Computed values

Task: estimate the r2SCAN+D3(BJ) result for C₇H₈N₄S [P2₁].
Answer: b 5.407 angstrom, lattice parameter c 17.17 angstrom, D_calc 1.504 g/cm3, average nearest-neighbour interatomic distance 1.190 angstrom and β angle of the conventional unit cell 91.65 deg

Q: What does r2SCAN+D3(BJ) give for C₄H₆ [C2/m] (remark: doubtful)?
A: The b is 6.193 angstrom and the lattice parameter c is 3.951 angstrom.
In experiments on it, a = 7.159, b = 6.455, c = 4.078 Å (5 K, high-resolution neutron powder diffraction, on the paper's own axes).

Q: What does r2SCAN+D3(BJ) give for C₂H₆Cd [P2₁/c]?
A: The b is 7.469 angstrom, the lattice parameter c is 7.760 angstrom, the D_calc is 2.632 g/cm3, the average nearest-neighbour interatomic distance is 1.207 angstrom, the β angle of the conventional unit cell is 117.8 deg and the smallest first-neighbour distance of hydrogen is 1.090 angstrom.

Task: estimate the r2SCAN+D3(BJ) result for C₁₀H₁₂As₂ [P1̄] (remark: doubtful: two programs disagree under rVV10).
Answer: b 7.483 angstrom

Q: What does r2SCAN+D3(BJ) give for CuAgC₈P₆ [Cm] (remark: doubtful)?
A: The b is 8.080 angstrom.

Task: estimate the r²SCAN result for AlIn₂Sb₃ [Imm2] (remark: doubtful: the cell may not be fully relaxed).
Answer: b 35.37 angstrom, lattice parameter c 6.081 angstrom, smallest first-neighbour distance of aluminum 2.812 angstrom and longest Al–X distance (X = first-shell neighbor) 3.723 angstrom

Q: What does r2SCAN+D3(BJ) give for C2H6Zn [P21/c]?
A: The b is 6.680 angstrom, the D_calc is 1.902 g/cm3, the average nearest-neighbour interatomic distance is 1.185 angstrom and the β angle of the conventional unit cell is 118.9 deg.
In experiments on C2H6Zn (P21/c), b = 7.497 Å (single crystal, 150 K, single-crystal X-ray diffraction, on the paper's own axes).

Q: What does r2SCAN+D3(BJ) give for C₃₄H₄₂N₆NiS₄ [P1̄]?
A: The b is 8.160 angstrom, the lattice parameter c is 15.86 angstrom, the D_calc is 1.371 g/cm3, the average nearest-neighbour interatomic distance is 1.165 angstrom, the smallest first-neighbour distance of carbon is 1.079 angstrom and the longest C–X distance (X = first-shell neighbor) is 1.465 angstrom.

Q: What does r²SCAN give for RbKAg₂Cl₆ [P1̄]?
A: The b is 8.207 angstrom, the lattice parameter c is 8.970 angstrom, the D_calc is 3.210 g/cm3, the average nearest-neighbour interatomic distance is 2.537 angstrom and the longest K–X distance (X = first-shell neighbor) is 3.534 angstrom.

Q: What does HSE06+D3 give for Ba₂SOCl₂ [C2] (remark: doubtful: two programs disagree under rev-vdW-DF2)?
A: The b is 5.166 angstrom and the average first-shell bond length around the Ba site is 2.617 angstrom.

Task: estimate the r2SCAN+D3(BJ) result for C2H6Hg [P21/c] (at 1.5 GPa) (remark: doubtful).
Answer: b 7.674 angstrom

Q: What does HSE06+D3 give for N (elemental nitrogen) [C2/m] (at a pressure of 2 GPa)?
A: The b is 4.541 angstrom, the lattice parameter c is 3.377 angstrom, the D_calc is 1.389 g/cm3, the average nearest-neighbour interatomic distance is 1.101 angstrom, the smallest first-neighbour distance of nitrogen is 1.101 angstrom and the longest N–X distance (X = first-shell neighbor) is 1.101 angstrom.
Experiment gives N2 (solid) at ambient pressure a density of 1.0265 g/cm³.

Task: estimate the r2SCAN+D3(BJ) result for octafluoronaphthalene (C₁₀F₈) (at a pressure of 1 GPa).
Answer: b 6.070 angstrom, D_calc 2.243 g/cm3, average nearest-neighbour interatomic distance 1.338 angstrom, smallest first-neighbour distance of fluorine 1.324 angstrom and longest F–X distance (X = first-shell neighbor) 1.334 angstrom

Q: What does r2SCAN+D3(BJ) give for C₄H₉Cl₂F₃O₃PSeSb [P2₁/c] (remark: doubtful: two programs disagree under rVV10)?
A: The b is 11.10 angstrom, the β angle of the conventional unit cell is 114.7 deg and the mean bond length between the Se site and its 3 nearest neighbours is 1.628 angstrom.

Task: estimate the r²SCAN result for Pt₅Cd [Cmmm] (remark: doubtful: two programs disagree under PBEsol).
Answer: b 12.04 angstrom

Q: What does HSE06+D3 give for C₂₆H₁₂F₂N₂O₄ [P2₁/c]?
A: The b is 8.530 angstrom, the D_calc is 1.584 g/cm3, the average nearest-neighbour interatomic distance is 1.195 angstrom, the β angle of the conventional unit cell is 99.28 deg, the smallest first-neighbour distance of hydrogen is 1.081 angstrom and the longest H–X distance (X = first-shell neighbor) is 1.083 angstrom.
In the lab, it shows a = 16.538, b = 8.393, c = 7.205 Å (single crystal, 295 K, single-crystal X-ray diffraction, on the paper's own axes).